Computed values

Within PBE0, defect chalcopyrite HgIn2Te4 (space group I-4) is found to have a calculated minimum direct band gap of 1.90 eV. In the lab, HgIn2Te4 (I-4) shows a band gap of 0.86 eV (defect chalcopyrite, 298 K, structure assignment uncertain).
Within revPBE, Ba2YCu3O7 (space group Pmmm) (remark: the same as without the splitting, since it is a metal in revPBE) is found to have a frequency of the highest optical mode at Γ with LO–TO splitting of 538 cm⁻¹.
Within r2SCAN+rVV10, InYBa₂Se₅ (space group Cmc2₁, orthorhombic) is found to have a cohesive energy E_coh of 4.71 eV/atom.
ZnGd₂BaO₅ (space group Pnma, orthorhombic) was studied in PBE+D3, where its local spin moment on Gd equals 6.79 μB.
Ni₃B (space group Pnma, orthorhombic) was studied in HSEsol, where its lattice parameter along the a axis equals 5.034 Å, its unit cell dimension b equals 6.539 Å and its lattice parameter c equals 4.316 Å. In experiments on it, a = 5.227, b = 6.613, c = 4.39 Å (powder XRD, on the paper's own axes).
Within DFT-PBE, orthorhombic I (space group Cmce) (remark: it relaxed far from the starting structure) is found to have a V/N of 52 Å³ per atom. When it is measured, the volume is 42.63 Å³/atom (diffraction).
Within BLYP, Bi2O2Se (space group I4/mmm) is found to have a V/N of 20 Å³ per atom. Experiment gives it a volume of 18.49 Å³/atom (diffraction).
A15 V3Ir (space group Pm-3n) was studied in rVV10, where its E_form equals -0.5 eV/atom.
Within PET-OMat (a learned potential that was trained on PBE), at its own relaxed structure and not DFT's, La₃Si₂ (space group P4/mbm, tetragonal) is found to have an E_form of -0.6 eV/atom.
Within r2SCAN+D3, GaV4S8 (space group F-43m) is found to have a calculated Eg of 0.0 eV. In experiments on GaV4S8 (F-43m), the band gap is 0.26 eV (cubic lacunar spinel, single crystal, 300 K, infrared reflectivity).
Within rVV10, rutile CrO2 (space group P42/mnm) is found to have a local spin moment on Cr of 1.73 μB.
Within BEEF-vdW, with its ensemble's spread, monoclinic CuF2 (space group P21/c) is found to have an E_form of -1.6 eV/atom. Experimentally, CuF2 (P21/c) has a formation enthalpy of -538.9 kJ/mol (monoclinic, 298 K).